r²SCAN run on Pd11Ag24Bi in Cm finished: volume = 16.7 Å³ per atom
r2SCAN+rVV10 run on Ca3SnTe4 in Pm-3m finished: volume = 31.9 Å³ per atom
r²SCAN run on α-W2C in P-3m1 finished: volume = 12.5 Å³ per atom
r²SCAN run on Sc12Hf11WN24 in P-3m1 finished: volume = 11.4 Å³ per atom
HSE run on ScPb2 in P6222 finished: volume = 26.0 Å³ per atom
r2SCAN+rVV10 run on SrCaNi in P21/m finished: volume = 32.0 Å³ per atom
HSE06+D3 run on LiMoSe2 in P-1 finished: volume = 16.4 Å³ per atom
r²SCAN run on ZnHfTiO5 in Pmma finished: volume = 12.4 Å³ per atom
r²SCAN run on BeZnSi2As4 in I-4 finished: volume = 20.2 Å³ per atom
r2SCAN+rVV10 run on GeSi15C16 in P3m1 finished: volume = 10.4 Å³ per atom
HSE run on ZnZrSn5O13 in C2/m finished: volume = 12.3 Å³ per atom
r²SCAN run on MgInAlSiO6 in P21 finished: volume = 9.0 Å³ per atom
r2SCAN+U run on Ge2MoO6 in P21/c finished: volume = 9.9 Å³ per atom
r²SCAN run on Pt5Si4 in P21/m finished: volume = 15.3 Å³ per atom
HSE run on InSe in Pnnm finished: volume = 28.2 Å³ per atom
HSE06+D3 run on In11Si12AsSe36 in P321 finished: volume = 23.5 Å³ per atom
r²SCAN run on CrZr3N6 in Cmc21 finished: volume = 11.9 Å³ per atom
r²SCAN run on Cu4S3 in P-3m1, spin polarization neglected finished: volume = 17.7 Å³ per atom
r²SCAN run on LiTi5O8 in C2/m finished: volume = 10.5 Å³ per atom
r²SCAN run on NdIr4B4 in P42/n finished: volume = 12.9 Å³ per atom [measured: volume = 12.81 Å³/atom (diffraction)]
r2SCAN+rVV10 run on Cd2SnGeN4 in I-42m finished: volume = 14.1 Å³ per atom
r²SCAN run on Sc4NiAu3Pb4 in I-42m finished: volume = 22.8 Å³ per atom
HSE run on Cu2SiTe3 in Imm2 finished: volume = 26.3 Å³ per atom
r²SCAN run on Sm4Cd2PdPtO12 in P21/c finished: volume = 12.9 Å³ per atom